When AuAlS2 [P3m1, #156] is calculated with LMBJ, the orientationally averaged effective hole mass (harmonic average) is 0.675 mₑ. We ran PBEsol on NiAs-type vanadium phosphide [P63/mmc, #194] (starting from the NiAs-type structure) and found that its cell volume per atom is 13 Å^3/atom. In the lab, VP (P63/mmc) shows a volume of 13.62 Å³/atom (diffraction). We ran PBEsol on CsAg2RhF6 [R-3] (-0.8% uniaxial strain along [11-20]) and found that its strain energy per atom is 0.090 meV per atom and its applied uniaxial stress (σ > 0 for tension) is -0.204 GPa. When K3PbSe3 [C2/m, #12] is calculated with PBEsol+D3(BJ) (remark: doubtful: it includes the strain energy of another functional's geometry), the formation energy from the elements is -0.8 eV atom⁻¹. We ran r2SCAN on Nb2Cr3Mo [R-3m, #166] ((0001) biaxial strain, ε_∥ = +1%, ε_⊥ = 0) (remark: without LO-TO splitting) and found that its top zone-centre optical mode is 380 cm⁻¹. We ran HSE06 on SrAuCuGe2 [I-4m2] (+0.75% biaxial strain in the (001) plane) and found that its cell volume per atom is 20 Å^3/atom. When SnSi3 [Cmcm] (-2.25% biaxial strain in the (100) plane, other dimensions held) is calculated with r2SCAN, the D(E) averaged from about 0.2 eV below to about 0.2 eV above E_F is 0.144 states/eV per atom and the mean in-plane stress σ_∥ (positive = tensile) is -4.011 GPa. We ran PET-OMAD-S (machine-learned potential) on Cs2BaMg2S4 [C2/m, #12] and found that its cell volume per atom is 31 Å^3/atom.